r²SCAN+rVV10 run on CdPoO₃ (#62) finished: total magnetic moment per atom = 0.00 Bohr magnetons per atom
r²SCAN run on CsCr₅Se₈ (#12) finished: mass density = 5.36 g/cm³, E_coh = 3.67 eV atom⁻¹
r²SCAN run on UFe₂C₂ (#164) finished: E_form = 0.00 eV atom⁻¹
HSE run on Ca₂AlVO₆ (#148) finished: computed energy band gap = 2.93 eV
HSE run on cubic BaThO₃ finished: computed direct band gap = 4.62 eV
HSEsol run on Cs2PtSb2 (Cmcm) finished: E_form = -0.59 eV atom⁻¹
GGA-PBE run on V₃SiB₅ (#63) finished: modulus of elasticity in shear = 218 GPa, Young's modulus = 511 GPa
GGA-PBE run on Eu₂VI₄Br₂ (#12) finished: mass density = 4.40 g/cm³, energy above the convex hull of competing phases = 32 meV per atom, E_coh = 3.28 eV atom⁻¹
r²SCAN run on UPtGe (P63/mmc) finished: mass density = 13.62 g/cm³, energy above the convex hull of competing phases = 16 meV per atom, E_coh = 5.86 eV atom⁻¹, DOS(EF) = 0.74 per eV per atom
r²SCAN+D3 run on NaOH (#40) finished: average volume per atom = 9.2 Å^3/atom; vs experiment: NaOH (P21/m): volume = 10.98 Å³/atom (diffraction)
r²SCAN+rVV10 run on La₄C₂IBr₄ (#71) finished: E_form = -1.63 eV atom⁻¹
r²SCAN run on CaMnGe (#129) finished: maximum local magnetic moment = 3.91 μB, volume magnetization μ0M = 0.00 T, energetic preference for ferromagnetism over the lowest-lying alternative ordering = -322 meV per magnetic atom; vs experiment: ordered moment = 3.34 μB (powder, for Mn, neutron diffraction)
r²SCAN+rVV10 run on Li₃MgMn₂N₃ (#44) finished: maximum local magnetic moment = 3.38 μB, volume magnetization μ0M = 0.00 T
r²SCAN run on Y₂MgF₈ (#12) finished: mass density = 4.14 g/cm³, energy above the convex hull of competing phases = 41 meV per atom, E_coh = 5.81 eV atom⁻¹
r²SCAN+U run on Ni3Mn4ThO12 (Im-3) finished: computed energy band gap = 0.00 eV
r²SCAN run on ScHf₄Ga₄Sb (#59) finished: E_form = -0.65 eV atom⁻¹
r²SCAN+rVV10 run on TlAgI2 (I4/mcm) finished: modulus of elasticity in shear = 10 GPa, Young's modulus = 26 GPa
HSE run on KAuO2 (Pmmm) finished: total magnetic moment per atom = 0.00 Bohr magnetons per atom
HSE run on Be₂B₂O₅ (#15) finished: computed direct band gap = 8.46 eV
r²SCAN+rVV10 run on AlSiTe₃ (#148) finished: total magnetic moment per atom = 0.00 Bohr magnetons per atom
r²SCAN run on Ag₂SiF₆ (#164) finished: total magnetic moment per atom = 0.00 Bohr magnetons per atom
r²SCAN run on CuNiTe₂O₈ (#14) finished: maximum local magnetic moment = 1.64 μB, volume magnetization μ0M = 0.00 T, energetic preference for ferromagnetism over the lowest-lying alternative ordering = -23 meV per magnetic atom
r²SCAN run on RbMg₃Co₂Tl₆ (#191) finished: mass density = 8.51 g/cm³, energy above the convex hull of competing phases = 146 meV per atom, E_coh = 2.24 eV atom⁻¹, DOS(EF) = 0.47 per eV per atom
r²SCAN+rVV10 run on NbZn (#166) finished: average volume per atom = 15.5 Å^3/atom
r²SCAN+U run on Na₂CoO₃ (#36) finished: mass density = 3.02 g/cm³, energy above the convex hull of competing phases = 64 meV per atom
optB86b-vdW run on MgHfIrIn (#216) finished: mass density = 12.00 g/cm³
r²SCAN run on NaNiF₃ (#62) finished: mass density = 4.11 g/cm³, E_coh = 4.25 eV atom⁻¹
HSE run on Ta₂O₃Cl₃ (#123) finished: computed energy band gap = 1.79 eV
r²SCAN run on MnInAs (#129) finished: mass density = 5.70 g/cm³, E_coh = 3.05 eV atom⁻¹, DOS(EF) = 0.20 per eV per atom
GGA-PBEsol run on BaNb₂(CN)₈ (#89) finished: total magnetic moment per atom = 0.00 Bohr magnetons per atom
r²SCAN run on LiBa₄HgTlF (#44), spin polarization neglected finished: mass density = 5.51 g/cm³, E_coh = 2.68 eV atom⁻¹, DOS(EF) = 0.81 per eV per atom
a Pourbaix diagram (r²SCAN+U, with tabulated energies of ions and oxides) run on NaNiO2 (Pmmn), pH: 7 finished: Gibbs free energy relative to the stable Pourbaix phases at 1.23 V and pH 7 = 0.32 eV atom⁻¹, fraction of non-O, non-H atoms dissolved or released as gas at pH 7 and 1.23 V = 100 %, volume of O-bearing solid corrosion products normalized to the volume of material consumed (pH 7, 1.23 V) = 0.0